Y$_{3}$Zn$_{7}$Ga$_{4}$ (C2/m) | DFT (r2SCAN) | formation energy per atom: -0.5 eV/atom
CaCu$_{2}$O$_{4}$ (I4$_{1}$/amd) | r2SCAN+U+rVV10 | formation energy per atom: -1.3 eV/atom
BaSrV$_{4}$N$_{8}$ (P$\bar{3}$1m) | DFT (r2SCAN) | formation energy per atom: -1.2 eV/atom
Ga$_{2}$AlAsTe$_{3}$ (Cm) | r2SCAN+rVV10 | formation energy per atom: -0.4 eV/atom
WMoNiP3 (C2/m) | DFT (r2SCAN) | formation energy per atom: -0.5 eV/atom
potassium-intercalated graphite (KC$_{8}$) | DFT (r2SCAN) | formation energy per atom: -0.1 eV/atom [experiment: formation enthalpy -32.1 kJ/mol]
Ge(TeO3)2 (P21/c) | DFT (r2SCAN) | formation energy per atom: -1.3 eV/atom
HfTaCO (P2$_{1}$/m), NSP calculation | DFT (r2SCAN) | formation energy per atom: -1.5 eV/atom
Ag$_{5}$Au$_{3}$S$_{4}$ (P1) | DFT (r2SCAN) | formation energy per atom: -0.1 eV/atom
enargite Cu$_{3}$AsS$_{4}$ | DFT (PBEsol) | formation energy per atom: -0.2 eV/atom [experiment: formation enthalpy -172.2 kJ/mol, or -0.2231 eV/atom (powder, 298 K, EMF)]
Dy$_{2}$SnS$_{5}$ (Pbam) | DFT (r2SCAN) | formation energy per atom: -1.7 eV/atom
Li2CaSiO4 (I-42m) | DFT (r2SCAN) | formation energy per atom: -2.9 eV/atom
LiTaPd6 (P4/mmm) | DFT (r2SCAN) | formation energy per atom: -0.4 eV/atom
ZrRh (Cmcm) | DFT (r2SCAN) | formation energy per atom: -0.9 eV/atom
SnIrS (P21/c) | DFT (r2SCAN) | formation energy per atom: -0.5 eV/atom
HfCoIn (Cmcm) | DFT (r2SCAN) | formation energy per atom: -0.3 eV/atom
ZrPtSi (Pnma) | DFT (PBEsol) | formation energy per atom: -1.2 eV/atom
RuTaO$_{4}$ (C2/m), NSP calculation | DFT (r2SCAN) | formation energy per atom: -2.1 eV/atom
SrCu$_{2}$Ga (R$\bar{3}$m) | DFT (r2SCAN) | formation energy per atom: -0.3 eV/atom
Cu$_{16}$Cd$_{8}$HfSn$_{7}$Te$_{32}$ (I$\bar{4}$2m) | r2SCAN+rVV10 | formation energy per atom: -0.3 eV/atom
CuSn4S8 (F-43m) | DFT (r2SCAN) | formation energy per atom: -0.5 eV/atom
Au$_{2}$Sb$_{3}$ (R$\bar{3}$m) | r2SCAN+D4 | formation energy per atom: 0.0 eV/atom
In$_{2}$GeSe$_{2}$ (P$\bar{3}$m1) | r2SCAN+rVV10 | formation energy per atom: -0.5 eV/atom
PbHgO2 (R-3m) | vdW-DF-cx | formation energy per atom: -0.7 eV/atom